Calculations on Nb4S3Se3Te2 in P3m1, trigonal with DFT (LDA) (remark: doubtful: it includes the strain energy of another functional's geometry) yield a heat of formation of -0.95 eV per atom. With DFT-PBE, we obtain for In2AlN3 in Cmc2_1, orthorhombic (-0.8% biaxial strain parallel to (100)) a longest In bond length in the first coordination shell of 2.188 angstrom and an out-of-plane strain ε⊥ for the (100) orientation of 0.613 %. Calculations on La5Pb3 in P6_3/mcm, hexagonal with DFT-r2SCAN yield a V/N of 35.5 A^3/atom. With non-SCC DFTB (tight binding), we obtain for alpha-quartz SiO2 (+2% biaxial strain parallel to (11-20)) an elastic strain energy of 2.279 meV atom⁻¹ and a mean in-plane stress σ∥ (positive = tensile) of 1.494 GPa. Calculations on TaNbW2 in P2/m, monoclinic (+3% strain along [010], no Poisson relaxation) with MACE-MPA-0 (machine-learned potential) yield an elastic strain energy of 17.77 meV atom⁻¹ and a σ_uniaxial (tensile > 0) of 10.78 GPa. Calculations on GaAl3P2Sb2 in P-4m2 with DFT-PBE yield a c13 of 45.54 GPa, a c33 of 91.05 GPa, a c44 of 44.46 GPa, an isotropic Poisson ratio (VRH) of 0.258, a theoretical Vickers hardness (Hv, empirical model) of 5.446 GPa and a polycrystalline longitudinal elastic wave velocity vl of 5.414 km s⁻¹. Calculations on B11 TiCu (+1.5% strain along [110], no Poisson relaxation) with WC yield a DOS within ~0.2 eV of EF of 0.629 states/eV per atom and a mean magnitude of the group velocity on the Fermi surface of 3.747 10⁵ m/s. With HSE06@PBE, we obtain for SbOF in P21/c a calculated Eg^dir of 4.009 eV. Calculations on CsTe2O6 in R-3m, rhombohedral (+2% biaxial strain parallel to (11-20)) with PET-MAD-S 1.6 (machine-learned potential) (remark: doubtful) yield an elastic strain energy of 9.702 meV atom⁻¹ and a mean in-plane stress σ∥ (positive = tensile) of 4.729 GPa. With PET-OMat-S (machine-learned potential), we obtain for Ni5Ga2Al3 in P4/mmm a c44 of 101.2 GPa. With DFT-PBEsol, we obtain for MgZn4S5 in R3m (-1.5% biaxial strain in the (0001) plane) a lattice parameter a of 3.766 angstrom, a unit-cell parameter c of 47.55 angstrom, a density ρ of 3.807 g/cm3, a mean nearest-neighbour (NN) spacing of 2.320 angstrom, a shortest S nearest-neighbour distance of 2.311 angstrom and a longest S bond length in the first coordination shell of 2.448 angstrom. Calculations on CsBaBr3 in Pnma with DFT-r2SCAN yield a calculated Eg^dir of 5.060 eV. With rSCAN, we obtain for Au3Bi2 in P-3m1, trigonal (remark: doubtful: it includes the strain energy of another functional's geometry) a heat of formation of 0.08 eV per atom. With DFT-r2SCAN, we obtain for ScVSiGe in Pmc2_1, orthorhombic a DOS within ~0.2 eV of EF of 0.352 states/eV per atom. With WC, we obtain for AgInBi in Imm2, orthorhombic a DOS within ~0.2 eV of EF of 0.432 states/eV per atom and a mean magnitude of the group velocity on the Fermi surface of 9.205 10⁵ m/s. With r2SCAN+rVV10, we obtain for L12 Fe3Ni in Pm-3m (remark: doubtful: it includes the strain energy of another functional's geometry) a heat of formation of 0.08 eV per atom. Calculations on In4P3As in R-3m, rhombohedral (-0.8% biaxial strain parallel to (10-10)) with DFT-PBEsol yield a V/N of 20.7 A^3/atom. Calculations on CsRbO in F-43m, cubic (-0.5% biaxial strain parallel to (001)) with DFT-PBEsol yield an elastic strain energy of 0.395 meV atom⁻¹ and a mean in-plane stress σ∥ (positive = tensile) of -0.365 GPa. Calculations on TaNbAs2 in Imm2, orthorhombic (+1.6% biaxial strain parallel to (100)) with LAK yield a V/N of 18.4 A^3/atom. With DFT-PBEsol, we obtain for HfZrGe2O8 in Amm2 (on the lattice of HfZrTi2O8) a direction-averaged hole mass mh (harmonic mean) of 2.067 m0. Calculations on NaLiNb2O6 in R3 (+2% biaxial strain in the (11-20) plane) with PET-OMat-S (machine-learned potential) yield an elastic strain energy of 4.537 meV atom⁻¹ and a mean in-plane stress σ∥ (positive = tensile) of 2.796 GPa. With DFT-PBEsol, we obtain for OsSb2 in Pnnm, orthorhombic (+1% [100] uniaxial strain) a calculated Eg^dir of 0.771 eV. Calculations on ZnO in P4/nmm, tetragonal with r2SCAN+rVV10 (remark: doubtful) yield a DOS within ~0.2 eV of EF of 0.026 states/eV per atom. Calculations on wurtzite AlAs with PET-OMat-S (machine-learned potential) yield a V/N of 23.6 A^3/atom. When AlAs (F-43m) is measured, the volume is 22.67 Å³/atom (diffraction).